DFT results

B2 YMg (Pm-3m) / rSCAN / volume 27.7 Å³/atom [measured: volume 27.20 Å³/atom (diffraction)]
W2MoO9 (Cmmm) / DFT (PBE) / formation energy -2.05 eV/atom
WHfTe4 (P3m1), at 4 GPa / rev-vdW-DF2 / lattice constant a 3.658 Å / lattice constant c 13.14 Å / density 9.515 g/cm³ / mean distance to the nearest neighbour 2.786 Å / shortest distance from Te to its first shell of neighbours 2.749 Å / longest distance from Te to its first shell of neighbours 2.830 Å
SnGe9 (Imm2) / GFN1-xTB (tight binding) / volume 25.0 Å³/atom
NbVWO8 (Cm) / r2SCAN meta-GGA / electron effective mass 0.82 m_e
PdCo2Si6 (P-3m1) / SevenNet-0 (machine-learned potential) / lowest optical phonon at the zone centre (negative if imaginary) 52.37 cm⁻¹
ilmenite-type NaNbO₃ (R-3) / MACE-MPA-0 (machine-learned potential) / energy relative to the Pm-3m structure -38.23 meV/atom
PHF₂ (P2₁2₁2₁), biaxial ε_∥ = +2%, (001) plane / r2SCAN+D3(BJ) / lattice constant a 4.352 Å / lattice constant b 6.219 Å / lattice constant c 7.474 Å / density 2.298 g/cm³ / mean distance to the nearest neighbour 1.508 Å / shortest distance from F to its first shell of neighbours 1.601 Å
Ba2PbTi3O9 (P-3m1) / DFT (PBEsol) / electron effective mass 0.60 m_e
AlBNAs (R3m), fixed AlBNP cell / DFT (PBEsol) / lowest optical phonon at the zone centre (negative if imaginary) 142.0 cm⁻¹
Ga5AlSb6 (C222), -1.5% biaxial strain in the (001) plane / DFT (PBE) / volume 29.5 Å³/atom
Al₅NP₃As (Imm2) / r2SCAN meta-GGA / volume 18.4 Å³/atom
Ga₄PAsSb₂ (P1), ordering with Cm symmetry, 46% of pairs unlike / DFT (PBE) / density of states within about 0.4 eV of the Fermi level 0.059 states/eV per atom
sinoite (Si₂N₂O) / r2SCAN meta-GGA (remark: without LO-TO splitting) / highest zone-center phonon 1082 cm-1
α-CuInSe₂, [110] axis strained uniaxially by +4.5% / PET-MAD-S 1.6 (machine-learned potential) / volume 24.9 Å³/atom [measured: unstrained CuInSe2 (I-42d): volume 24.29 Å³/atom (diffraction)]
HfMoC (P3m1) / PET-OMat-S (machine-learned potential) / volume 14.2 Å³/atom
Al2TeSe (R3m) / PBE+D3(BJ) (remark: without LO-TO splitting) / highest zone-center phonon 447 cm-1
CdHgZn2Te4 (R3m), +0.75% biaxial strain in the (0001) plane / DFT (PBEsol) (remark: doubtful: the gap is so narrow that the bands may be inverted) / electron effective mass 0.03 m_e
TaZn2 (Fd-3m), on the lattice of HfZn2 / DFT (PBEsol) / theoretical band gap 0.00 eV
In₂AlSb₂As (Imm2) / HSE06 hybrid DFT / theoretical smallest direct gap 0.728 eV
WMo3Te8 (Imm2), at 6 GPa / r2SCAN meta-GGA (remark: doubtful) / electron effective mass 0.41 m_e
TiVO₄ (P2₁/c) / r2SCAN meta-GGA / largest spin moment on one atom 0.984 μB
Co₅AuSn₂ (Amm2) / PET-OMat-S (machine-learned potential) (remark: without LO-TO splitting) / highest zone-center phonon 235 cm-1
TiV (P-6m2) / DFT (PBEsol) / theoretical band gap 0.00 eV